## Sr2CoTaO6 (Fm-3m)
HSE12 results
calculated E_gap: 4.42 eV

## orthorhombic Pd2Se3 (Cmcm)
B3PW91 results
calculated E_gap: 1.37 eV

## naphthalene (C10H8)
HSE06+D3 results
calculated E_gap: 4.00 eV
expt.: optical gap = 3.9 eV (lowest singlet exciton)

## monoclinic C7H4Cl2O (P21), biaxially strained by +3% in the (001) plane
HSE06+D3 results
calculated E_gap: 3.88 eV

## tetragonal Ni3Pt4Mn (I4/mmm)
DFT-PBEsol results
calculated E_gap: 0.00 eV

## trigonal Pb4Ni3Pt2 (P3m1), biaxially strained by -1.5% in the (0001) plane
r2SCAN+SOC results
calculated E_gap: 0.00 eV

## hexagonal HgO (P63mc)
r2SCAN+D3(BJ) results
remark: doubtful: it relaxed to a cell whose proportions differ from the given one's by over 8%
calculated E_gap: 0.00 eV
expt.: HgO (Pnma): band gap = 1.9 eV (powder)

## cubic SnCoIrCr (F-43m)
SOGGA results
calculated E_gap: 0.00 eV

## trigonal CoNiK2H6 (P-3m1)
rev-vdW-DF2+SOC results
calculated E_gap: 0.00 eV

## HfNbCoSi2 (C2/m), +3% biaxial strain in the (010) plane, other dimensions held
DFT-HSE06 results
calculated E_gap: 0.00 eV

## MoAsP (Pca21), +2% biaxial strain in the (001) plane, other dimensions held
DFT-HSE06 results
calculated E_gap: 0.00 eV

## Rb4HfS4 (I-42m)
DFT-HSE06 results
calculated E_gap: 3.31 eV

## rhombohedral As4Te3 (R-3m), at the lattice parameters of As4Se3
HSE06+D3(BJ) results
calculated E_gap: 0.00 eV

## tetragonal Ga4P3Bi (I-42m)
DFT-HSE06 results
calculated E_gap: 1.24 eV

## Ga2Y3N5 (C2/m)
DFT-HSE06 results
calculated E_gap: 2.29 eV

## HfCoGe (Pnma), +2.4% biaxial strain in the (001) plane
BLYP results
calculated E_gap: 0.00 eV